According to DD-r²SCANH, a P(O) center (site 5 of 7) in Zn3Mo2O9 (P2_1/m, monoclinic) (site fraction 1/36) has a calculated widest gap near the Fermi level of 3.042 eV, a calculated gap between filled and empty levels of 3.042 eV, a net spin moment of the cell of 1 μB and a largest spin moment on one atom of 0.352 μB. At the DFT-r2SCAN level, an Al(Cd) center (site 1 of 2) in MgCd3Se2Te2 (Cmm2, orthorhombic) (site fraction 1/12) shows a lattice constant a of 8.919 Å, a lattice constant b of 8.954 Å, a lattice constant c of 6.283 Å, a mean distance from the doped site to its 4 nearest neighbours of 2.550 Å and a change in volume per atom of -0.126 %. According to DFT-r2SCAN, a Cd(Ag) center in Y2RuAgC (P4/mmm, tetragonal) (site fraction 1/6) has a lattice constant a of 4.992 Å, a lattice constant c of 3.881 Å, a mean distance from the doped site to its 22 nearest neighbours of 3.620 Å and a change in volume per atom of 0.338 %. According to DFT-r2SCAN, Ga substituting for In (next to 2 As and 2 Te) in AgIn3As2Te2 (P-4m2) (1 in 12) has a substitution energy of 0.13 eV. At the DFT-HSE06 level, the (11-20) CsPbTlBr6 surface (P312, trigonal) (11.3 Å thick layer) shows an electron affinity of 4.52 eV. At the DFT-HSE06 level, the (10-10) Pd3Au3Ga2 surface (P-62m, hexagonal) (18.3 Å thick layer) shows a density of states within about 0.2 eV of the Fermi level of 0.301 states/eV per atom. At the rVV10 level, Hf3VSe6Te2 (Pm) shows a volume of 26.1 Å³/atom. According to DFT-PBEsol, the (001) Ti6C2O surface (P4_2/mnm, tetragonal) (18.3 Å thick layer) has a surface energy of 3.36 J/m2. When undoped Si (BC8, Ia-3) is measured, the band gap is 0.03 eV (direct). According to DFT-HSE06, a Ru(Si) center in BC8 Si (site fraction 1/64) (remark: doubtful: the k-mesh, or the interpolation on it, may be too coarse) has a calculated widest gap near the Fermi level of 0.297 eV and a calculated gap between filled and empty levels of 0.297 eV. At the vdW-DF-cx level, the (11-20) CsSnSbBr6 surface (P312, trigonal) (3.7 Å thick layer) (remark: doubtful: it includes the strain energy of another functional's geometry) shows a surface energy of 0.21 J/m2. At the DFT-r2SCAN level, the (010) Hf2NiGe2 surface (C2/m, monoclinic) (7.8 Å thick layer) shows a density of states within about 0.2 eV of the Fermi level of 0.722 states/eV per atom. According to DFT-PBEsol, AlS (Pnnm, orthorhombic) has a bulk modulus of 30 GPa. According to r²SCAN+D3(BJ), NbWSnS6 (Cm) has a mean spacing of the layers of 6.111 Å. According to TM, a Li(i) (q = 0) center in RbO8 (P4/mmm, tetragonal) (rubidium-rich, 36 atoms/cell) (remark: doubtful: it includes the strain energy of another functional's geometry) has a formation energy of -1.97 eV. At the DFT-r2SCAN level, a Nb(Se) center in MgSeO4 (I-4, tetragonal) (site fraction 1/8) (remark: doubtful) shows a substitution energy of -4.31 eV. According to DFT-r2SCAN, a Ti(Mo) center in A15 Mo3Ge (Pm-3n, cubic) (site fraction 1/24) has a lattice constant a of 4.933 Å, a mean distance from the doped site to its 14 nearest neighbours of 2.861 Å and a change in volume per atom of -0.071 %. At the DFT-r2SCAN level, the (110) surface of FeCo2Pt (P4mm) (3.7 Å film) shows a net magnetic moment of 1.86 μB/atom. According to HSE12s, the (11-20) LaNiCuGa surface (R3m, rhombohedral) (4.2 Å thick layer) has a calculated band gap of 0.00 eV. At the DFT-r2SCAN level, a Pt(Ru) center in modified-fluorite RuO2 (site fraction 1/8) shows a density of states within about 0.4 eV of the Fermi level of 0.472 states/eV per atom. According to optPBE-vdW, a Br(S) center (next to 4 Cd) in Cd4ZnS5 (I-4, tetragonal) (site fraction 1/15) has a substitution energy of 0.63 eV. According to DFT-HSE06, Nb2MoGe2 (P4/mbm, tetragonal) has a volume of 16.0 Å³/atom. As measured, Ba2ScSbO6 (Fm-3m) has a band gap of 4.2 eV (powder, diffuse reflectance). According to BEEF-vdW, double perovskite Ba2ScSbO6 has a calculated widest gap near the Fermi level of 3.542 eV and a calculated gap between filled and empty levels of 3.542 eV. According to HSE12s, Y2Pt3CuGa4 (C222, orthorhombic) has a density of states within about 0.4 eV of the Fermi level of 0.434 states/eV per atom. According to vdW-DF2, the (001) Sc5Bi4Se surface (I4/mmm, tetragonal) (14.6 Å thick layer) has a density of states within about 0.2 eV of the Fermi level of 0.327 states/eV per atom.